DFT results

Compound, Symmetry, System, measured, Theory, Calculated bandgap [eV]
Cu4P5Rb2Rh2, I4/mmm, -, -, DFT (r2SCAN), 0.00
CaPbS2, P4/mmm, -, -, G0W0 with spin-orbit coupling, 0.58
AlPtTa, Imma, -, -, hybrid DFT (HSE06), 0.00
LiO8Pa2Ta, P-42m, -, -, DD-r2SCANH with spin-orbit coupling, 4.67
AlAs4In3, P-43m, -, -, DD-RSH-CAM with spin-orbit coupling, 1.03
Au2Si9O19, Cmcm, -, -, hybrid DFT (HSE06), 4.34
B7Nb4O24Rb4Sb, P1, start: r²SCAN, -, GW (G0W0 from r2SCAN), 5.60
KScSe2, P63/mmc, -, -, hybrid DFT (HSE06), 2.36
As7Cs7S14SeSi, P1, -, -, hybrid DFT (HSE06), 2.72
CsAgHfSe2S, P21/m, -, -, r2SCAN+rVV10, 0.88
HgIn2SnP4, P-42m, -, -, hybrid DFT (HSE06), 0.70
AsBa4Mg3O, I4/mcm, -, -, hybrid DFT (HSE06), 0.00
Al2As4SnZn, I-42m, -, -, hybrid DFT (HSE06), 1.62
full-Heusler Fe2TiGe, Fm-3m, -, -, DFT (r2SCAN), 0.51
AlAs8In7, F-43m, -, -, r2SCAN+rVV10, 0.41
Ca2Sn, Pnma, -, band gap 0.9 eV (298 K), hybrid DFT (HSE06), 0.39
Mg2CdF6, P-31m, -, -, DFT-PBEsol, 4.90
InLiS2, Pna21, -, "band gap 3.57 eV (orthorhombic, direct)", HSE06 with spin-orbit coupling, 3.33
F7SnY, P21, -, -, hybrid DFT (HSE06), 7.23
BaCl2OSr, C2/m, -, -, hybrid DFT (HSE06), 4.99
K2PdS12Si5, P4/nbm, -, -, hybrid DFT (HSE06), 2.62
MoO4Ta, P2/c, -, -, hybrid DFT (HSE06), 2.49
ThAgAsO, R-3m, -, -, DFT (r2SCAN), 0.97
AgF2, I4/mcm, -, "AgF2 (alpha-AgF2, Pbca): band gap 2.2 eV (ceramic, spectroscopic ellipsometry)", hybrid DFT (HSE06), 1.00